1. MgBi₂O₆ [Cmmm]: r2SCAN E − E(P42/mnm ordering) 55.53 meV atom⁻¹
2. Ag₃CuAl₄Te₈ [P-4]: PBEsol electron effective mass m* 0.10 m_e
3. CS2 [P42/mnm], at 2 GPa: GW (G0W0@r²SCAN) calculated electronic band gap 4.76 eV
4. SiSe₂ [Ibam], uniaxial [100] strain of +1.5%: rev-vdW-DF2 (remark: doubtful: it relaxed to a cell whose proportions differ from the given one's by over 8%) electron effective mass m* 0.58 m_e
5. CrHfF₆ [I4/mmm], AFM stacking of FM (101) layers: r2SCAN average volume per atom 17.1 Å^3/atom
6. Rb2MgH4 [I4/mmm]: PBEsol average volume per atom 16.9 Å^3/atom
7. Ag₂SiTe₃ [Cm], +6.75% shear, axes [100] and [010]: HSE06 calculated electronic band gap 0.00 eV
8. Ba2SrMoO6 [Fm-3m]: HSE12s calculated direct band gap 3.786 eV
9. V₂CTe [P6₃/mmc]: HSE06 average volume per atom 13.6 Å^3/atom
10. LiNiGa₆ [P4/mmm]: MACE-MPA-0 (machine-learned potential) average volume per atom 18.0 Å^3/atom
11. In7P5Sb2 [R3m]: HSE06 calculated electronic band gap 0.00 eV
12. 8H-ZnS, (11-20)-plane biaxial strain: +1.2%: HSE06 average volume per atom 20.2 Å^3/atom [expt.: unstrained ZnS (8-layer polytype, P63mc): volume 19.71 Å³/atom (diffraction)]
13. MgCdBe₂Te₄ [P3m1]: HSE12 calculated direct band gap 2.664 eV
14. delafossite PdCoO₂: r2SCAN average volume per atom 10.3 Å^3/atom
15. NiCuCl₆ [R-3]: r²SCAN-L (remark: doubtful: it includes the strain energy of another functional's geometry) E_f -0.52 eV atom⁻¹
16. Ag₁₃In₃ [Amm2]: HISS calculated electronic band gap 0.00 eV
17. LuPd2Sb [Fm-3m]: r2SCAN DOS within ~0.2 eV of EF 0.240 states/eV per atom, avg. Fermi velocity vF 6.025 10⁵ m/s
18. ordered InAs₀.₈₇₅Sb₀.₁₂₅ [P-4m2], (001)-plane biaxial strain: +1.2%: HSE06 average volume per atom 29.5 Å^3/atom
19. InGaSTe [P3m1]: rev-vdW-DF2 average volume per atom 28.7 Å^3/atom
20. Co₃NiIn₁₂ [Amm2], at 6 GPa: r2SCAN average volume per atom 19.3 Å^3/atom
21. famatinite-type In₀.₇₅Ga₀.₂₅As [I-42m]: HSE06 calculated electronic band gap 0.55 eV [expt.: In0.75Ga0.25As (alloy, F-43m): band gap 0.57 eV (13 K, photoluminescence)]
22. Mo₂VReS₈ [Imm2]: PBEsol+DMFT largest persistent d-electron local moment in the paramagnet 0.052 μ_B, largest instantaneous d-shell magnetic moment 1.781 μ_B
23. Mg₂GdLi [I4/mmm]: PBEsol E_f 0.01 eV atom⁻¹
24. VHfPtSe6 [P3m1]: r²SCAN+rVV10 DOS within ~0.2 eV of EF 0.306 states/eV per atom, spin polarization near the Fermi level 70.64 %, max. atomic spin moment ms 1.605 μ_B
25. MoCo₄Al₅ [P4/mmm], (100)-plane biaxial strain: -2%: r2SCAN calculated electronic band gap 0.00 eV
26. Sr₄In₅La [P4/mmm]: HSE06 DOS within ~0.2 eV of EF 0.462 states/eV per atom
27. BaCaBiBr [R-3m], uniaxially strained by -4.5% along [1-100], zero transverse strain: r2SCAN harmonic average of the effective mass of holes over crystal directions 1.205 m_e, energy relative to the unstrained structure 12.63 meV atom⁻¹, uniaxial stress (+ tensile, − compressive) -2.192 GPa
28. Zr₃Se₂ [I4/mmm], at 4.5 GPa: rVV10 average volume per atom 21.1 Å^3/atom
29. C₆H₇NO₃ [P2₁/m], at 6 GPa: r²SCAN+rVV10 harmonic average of the effective mass of holes over crystal directions 1.718 m_e
30. Ca3PSb [Pmmn]: PBEsol median optical excitation energy 2.981 eV, harmonic average of the effective mass of holes over crystal directions 0.432 m_e, Hill shear modulus 27.66 GPa, aggregate Young's modulus Y (VRH) 68.73 GPa, Hill-averaged Poisson ratio 0.243
31. Ba₄CuNiF₁₂ [C2/m]: SevenNet-l3i5 (machine-learned potential) lowest optical-branch frequency at the BZ center (negative for an imaginary mode) 16.49 cm^-1
32. Al₅Sc₃ [Cmmm]: HSE06 E_f -0.46 eV atom⁻¹